First-principles data

Task: estimate the MACE-MPA-0 (machine-learned potential) result for Ni3Pd (R-3m).
Answer: cell volume per atom 12.2 Å³/atom

Q: What does PBEsol give for NiCu2 (Fm-3m)?
A: The cell volume per atom is 13.1 Å³/atom.

Task: estimate the PET-MAD-S 1.6 (machine-learned potential) result for In3AuSn (Cm) ((001) biaxial strain, ε = +2.4%).
Answer: cell volume per atom 25.1 Å³/atom

Task: estimate the MEAM (force field) result for MnFe2Co (Cmmm) (+4.5% biaxial strain in the (100) plane).
Answer: cell volume per atom 12.0 Å³/atom

Task: estimate the PBE+D3(BJ) result for WReS3Te (P3m1).
Answer: cell volume per atom 19.0 Å³/atom

Q: What does PBEsol give for MnFeCo3Ni3 (R-3m) (+0.75% biaxial strain in the (0001) plane)?
A: The cell volume per atom is 10.8 Å³/atom.

Task: estimate the SevenNet-0 (machine-learned potential) result for lime (CaO).
Answer: cell volume per atom 14.2 Å³/atom
Measurements on CaO (Fm-3m) find a volume of 13.95 Å³/atom (298 K, diffraction).

Q: What does MACE-MPA-0 (machine-learned potential) give for Ga2CO (R-3m)?
A: The cell volume per atom is 10.6 Å³/atom.

Task: estimate the r²SCAN+rVV10 result for PbO (P4/nmm).
Answer: cell volume per atom 18.4 Å³/atom
Experiment gives PbO (P4/nmm) a volume of 19.64 Å³/atom (2 K, diffraction).

Task: estimate the PBE+U result for trirutile Ta2CrO6 (P42/mnm).
Answer: cell volume per atom 12.1 Å³/atom
Experimentally, it has a volume of 11.64 Å³/atom (diffraction).

Task: estimate the SevenNet-l3i5 (machine-learned potential) result for ordered Hf0.25Ti0.75O2 (Cmmm) ((001) biaxial strain, ε = +0.5%).
Answer: cell volume per atom 11.3 Å³/atom

Q: What does PBE give for ordered In0.75Al0.25N (Pm)?
A: The cell volume per atom is 14.6 Å³/atom.

Q: What does PET-OMat-S (machine-learned potential) give for K4PtNi (R-3m) (+1% uniaxial strain along [1-100])?
A: The cell volume per atom is 38.5 Å³/atom.

Task: estimate the PBEsol result for C (Fd-3m).
Answer: cell volume per atom 5.6 Å³/atom
As measured, it has a volume of 5.67 Å³/atom (303 K, diffraction).

Q: What does PET-OMat-S (machine-learned potential) give for ordered Zr0.25Ti0.75Re2 (P3m1)?
A: The cell volume per atom is 16.7 Å³/atom.

Q: What does WC give for ordered GaTe0.5S0.5 (P4/mmm) (under 1 GPa pressure)?
A: The cell volume per atom is 21.4 Å³/atom.